DFT results

We ran HSE06@PBE on ordered Na0.5Li0.5NbO3 [R3] (+0.75% shear strain between [0001] and [1-100]) and found that its computed minimum direct energy gap is 5.128 eV.

When ScNbO4 (scandium niobate) [P-4m2] is calculated with DFT (PBE), the direction-averaged hole mass mh (harmonic mean) is 1.278 m_e.

When V3NbC4 [P4/mmm] (on the lattice of Ta3NbC4) is calculated with DFT (PBE), the average nearest-neighbor distance is 2.139 Å and the ⟨dNN⟩ (V site, 6-fold coordination) is 2.230 Å.

When SnGe3S4 [Pm] (on the lattice of SnGe3Se4) is calculated with DFT (r2SCAN) (remark: doubtful), the direction-averaged hole mass mh (harmonic mean) is 0.688 m_e.

When FeZnSSe [Cm] is calculated with DFT (PBE), the V/N is 21 Å³/atom.

We ran DFT (r2SCAN) on SrIn2 [P6/mmm] (remark: doubtful) and found that its mean magnitude of the group velocity on the Fermi surface is 7.105 10⁵ m/s.

We ran DFT (r2SCAN) on Y2SiGeO7 [Cm] (-3% uniaxial strain along [010], other dimensions held) and found that its average nearest-neighbor distance is 1.768 Å, its d_min(Y–first shell) is 2.192 Å and its maximum first-shell bond length around yttrium is 2.327 Å.

We ran DFT (PBEsol) on AuGe2 (gold germanide) [Fm-3m] and found that its V/N is 20 Å³/atom.

When PbF2 [Fm-3m] (started as Aea2) is calculated with DFT (PBE), the computed band gap is 4.4 eV. Experiment gives PbF2 (Fm-3m) a band gap of 5.0 eV (CaF2 type, approximate).

We ran PET-OMat-S (machine-learned potential) on Sn3P4 (tin phosphide) [P63/m] and found that its elastic stiffness c44 is 15.18 GPa, its Hill-averaged Poisson ratio is 0.327, its vL (polycrystal) is 3.795 km/s, its isotropic aggregate VS is 1.923 km/s and its θD^el is 206.6 K.

When WO3 [P4/nmm] (+2.25% uniaxial strain along [001], other dimensions held) is calculated with DFT (PBEsol) (remark: without LO-TO splitting), the highest-frequency Γ mode without LO–TO splitting is 1024 cm^-1.

When GeSi3C6 [Cm] (-2.4% biaxial strain in the (010) plane) is calculated with DFT (PBE), the V/N is 10 Å³/atom.

We ran rVV10 on ordered W0.5Mo0.5Te2 [Pmmn] (-1.5% uniaxial strain along [001]) and found that its minimum optical phonon frequency ω_min at the Γ point (imaginary modes negative) is 21.73 cm^-1.

When the Y-Hg compound YHg [Pm-3m] (-1% biaxial strain in the (001) plane) is calculated with rSCAN, the V/N is 25 Å³/atom. Experiment gives unstrained YHg (Pm-3m) a volume of 24.96 Å³/atom (diffraction).

When LiInO2 (lithium indium oxide) [Cmmm] is calculated with DFT (PBE), the minimum optical phonon frequency ω_min at the Γ point (imaginary modes negative) is 59.15 cm^-1 and the mean electronic dielectric constant ε∞ is 3.927.

We ran DFT (PBE) on Rb2S (rubidium sulfide) [Fm-3m] (on the lattice of K2S) and found that its average nearest-neighbor distance is 3.233 Å and its ⟨dNN⟩ (Rb site, 4-fold coordination) is 3.233 Å.